Formula & Symmetry & System & experimental value & Functional & Calculated bandgap [eV] \\
\hline
intermetallic V$_{5}$Al & Cmmm & at 15 GPa & - & HISS & 0.00 \\
Ca$_{4}$N$_{2}$ClI & R$\bar{3}$m & under biaxial strain of +2.4% in the (11$\bar{2}$0) plane & - & LDA & 1.84 \\
hafnium titanium selenide Hf$_{2}$TiSe$_{6}$ & C2/m & - & - & r2SCAN+rVV10 & 0.21 \\
dreyerite (BiVO$_{4}$) & - & +4.5% strain along [001], no Poisson relaxation & - & LDA+U & 2.79 \\
Na3TeO3F3 & R3 & - & - & HSE06 & 4.55 \\
lithium silver bismuth bromide Li$_{2}$AgBiBr$_{6}$ & R3 & +3% (0001) biaxial strain, out-of-plane dimension fixed & - & HSE12s & 3.66 \\
Al3GaO6 & Pc & +2% uniaxial strain along [010] & Al3GaO6 (alloy, R-3c): band gap 7.88 eV (film, XPS energy-loss onset) & LDA & 4.25 \\
intermetallic Sc$_{3}$HfZr$_{2}$Ru$_{6}$ & Immm & - & - & r2SCAN+rVV10 & 0.00 \\
intermetallic MnSn & P2$_{1}$3 & in the MnGe lattice & - & LDA & 0.00 \\
La$_{2}$Ge$_{2}$Se & R$\bar{3}$m & under +0.75% shear between [0001] and [11$\bar{2}$0] & - & HSE12 & 0.00 \\
delafossite AgAlO2 & R-3m & -1.6% biaxial strain in the (0001) plane & unstrained AgAlO2 (3-layer polytype, R-3m): band gap 3.2 eV (powder, diffuse reflectance) & rVV10 & 1.34 \\
HfZrGe$_{2}$As$_{2}$ & P4mm & - & - & HSE06 & 0.00 \\
Cr2Fe & P-3m1 & at 2.5 GPa & - & PBEsol+DMFT & 0.00 \\
intermetallic Ba$_{2}$AuAl$_{7}$ & P$\bar{4}$m2 & - & - & OFR2 & 0.00 \\
RhCd & P213 & - & - & r²SCAN & 0.00 \\
Sc2PbSnO6 & R3 & +1% biaxial strain in the (0001) plane & - & LAK & 2.98 \\
intermetallic HfTi$_{2}$Ir$_{9}$ & P$\bar{3}$m1 & - & - & vdW-DF-C09 & 0.00 \\
AuInS2 & P42/m & - & - & r²SCAN & 3.12 \\
lead hafnium titanium oxide Pb$_{3}$HfTi$_{2}$O$_{9}$ & P4mm & - & - & HISS & 3.52 \\
sodium samarium oxide NaSmO$_{2}$ & I4$_{1}$/amd & - & - & PBEsol & 0.00 \\
intermetallic CuAu & P6/mmm & - & - & r²SCAN & 0.00 \\
B$_{3}$N$_{2}$As & C222 & in the B$_{3}$N$_{2}$P lattice & - & PBEsol & 0.34 \\
MgCdZn2S4 & Amm2 & - & - & evGW@r2SCAN & 3.69 \\
V3CN2 & Ima2 & - & - & SCAN & 0.00 \\
monoclinic ZrMo$_{2}$O$_{8}$ & C2/c & +2% strain along [100], no Poisson relaxation & - & PBEsol & 2.89 \\
ruthenium cobalt nickel silicide RuCo$_{2}$NiSi$_{8}$ & P4/mmm & under biaxial strain of +1% in the (001) plane & - & PBEsol & 0.00 \\
BaAgSbSe$_{3}$ & P2$_{1}$/m & - & - & HSE06 & 1.27 \\
CdCl2-type MgCl$_{2}$ & - & under +3.6% shear between [1$\bar{1}$00] and [11$\bar{2}$0] & unstrained MgCl2 (R-3m): band gap 9.2 eV & LDA & 5.23 \\
Ta2NbRe & Fm-3m & - & - & HSE06 & 0.00 \\
AlBAs2 & P-4m2 & - & - & LDA & 0.38 \\
Rb$_{3}$BAs$_{2}$ & C2/c & at 4.5 GPa & - & HSE06 & 2.37 \\
intermetallic NiAu$_{4}$In & P4/mmm & in the NiAu$_{4}$Ag lattice & - & HSE06 & 0.00 \\